- rhombohedral HgSnS3 (space group R-3, #148): PET-OMat-S+D3(BJ) (machine-learned potential) (remark: without LO-TO splitting) maximum zone-center phonon frequency (no LO-TO splitting) 322 1/cm
- SC16 GaAs, at 4 GPa: PET-OMat-S (machine-learned potential) (remark: without LO-TO splitting) maximum zone-center phonon frequency (no LO-TO splitting) 258 1/cm; vs measured: GaAs (F-43m) at ambient pressure: highest zone-centre phonon 267.5 cm⁻¹ (zone-centre TO phonon)
- tetragonal RhPtAl2 (space group P4/mmm, #123), biaxially strained by -2.25% in the (001) plane: DFT-PBE (remark: without LO-TO splitting) maximum zone-center phonon frequency (no LO-TO splitting) 363 1/cm
- CsNaPb2Cl6 (space group P4/mmm): DFT-PBEsol (remark: without LO-TO splitting) maximum zone-center phonon frequency (no LO-TO splitting) 257 1/cm
- B2 MnNi (space group Pm-3m, #221): CHGNet 0.3.0 (machine-learned potential) (remark: without LO-TO splitting) maximum zone-center phonon frequency (no LO-TO splitting) 130 1/cm
- tetragonal SrAl4 (space group I4/mmm, #139), biaxially strained by +0.8% in the (100) plane: DFT-r2SCAN (remark: without LO-TO splitting) maximum zone-center phonon frequency (no LO-TO splitting) 360 1/cm
- tetragonal Na4IrO4 (space group I4/m, #87), at 10 GPa: DFT-PBE (remark: without LO-TO splitting) maximum zone-center phonon frequency (no LO-TO splitting) 739 1/cm
- cubic TiSiO4 (space group F-43m, #216): DFT-PBE (remark: without LO-TO splitting) maximum zone-center phonon frequency (no LO-TO splitting) 1053 1/cm
- rhombohedral CuBiO3 (space group R-3c, #167): SevenNet-0 (machine-learned potential) (remark: without LO-TO splitting) maximum zone-center phonon frequency (no LO-TO splitting) 452 1/cm
- rhombohedral BaMgSTe (space group R3m, #160): SevenNet-l3i5+D3(BJ) (machine-learned potential) (remark: without LO-TO splitting) maximum zone-center phonon frequency (no LO-TO splitting) 218 1/cm
- trigonal K2Sb2TiS6 (space group P-3, #147): MACE-MPA-0 (machine-learned potential) (remark: without LO-TO splitting) maximum zone-center phonon frequency (no LO-TO splitting) 299 1/cm
- Zn2SeS (space group P-4m2), +1% biaxial strain in the (001) plane: DFT-PBEsol (remark: without LO-TO splitting) maximum zone-center phonon frequency (no LO-TO splitting) 280 1/cm
- α-CTa2: DFT-PBEsol (remark: without LO-TO splitting) maximum zone-center phonon frequency (no LO-TO splitting) 666 1/cm
- trigonal GeSi2 (space group P-3m1, #164), under uniaxial strain of +2.4% in the [1-100] direction: Tersoff (force field) (remark: without LO-TO splitting) maximum zone-center phonon frequency (no LO-TO splitting) 514 1/cm
- tetragonal NaAuSe (space group P4/nmm, #129): DFT-PBEsol (remark: without LO-TO splitting) maximum zone-center phonon frequency (no LO-TO splitting) 199 1/cm
- V3FeSi4 (space group R3): MACE-MPA-0 (machine-learned potential) (remark: without LO-TO splitting) maximum zone-center phonon frequency (no LO-TO splitting) 423 1/cm
- WMoS4, sheet, +3.2% uniaxial strain along a shortest lattice vector: PET-OMat-S+D3(BJ) (machine-learned potential) (remark: without LO-TO splitting) maximum zone-center phonon frequency (no LO-TO splitting) 449 1/cm
- rocksalt SrTe (space group Fm-3m, #225): DFT (LDA) (remark: without LO-TO splitting) maximum zone-center phonon frequency (no LO-TO splitting) 125 1/cm
- V2Cl3Br3, sheet: DFT-PBE (remark: without LO-TO splitting) maximum zone-center phonon frequency (no LO-TO splitting) 325 1/cm
- tetragonal SrCaSn2O6 (space group I-42m, #121): rigid-ion Morse (force field) (remark: without LO-TO splitting) maximum zone-center phonon frequency (no LO-TO splitting) 862 1/cm
- tetragonal Pb2ZrTiO6 (space group I4/m, #87): LDA+U (remark: without LO-TO splitting) maximum zone-center phonon frequency (no LO-TO splitting) 809 1/cm
- hexagonal LaI3 (space group P6_3/m, #176): DFT-PBE (remark: without LO-TO splitting) maximum zone-center phonon frequency (no LO-TO splitting) 118 1/cm
- cubic ThB6 (space group Pm-3m, #221), biaxially strained by -0.8% in the (001) plane: MACE-MPA-0 (machine-learned potential) (remark: without LO-TO splitting) maximum zone-center phonon frequency (no LO-TO splitting) 1358 1/cm
- rhombohedral KBiF4 (space group R-3m, #166): DFT-PBEsol (remark: without LO-TO splitting) maximum zone-center phonon frequency (no LO-TO splitting) 422 1/cm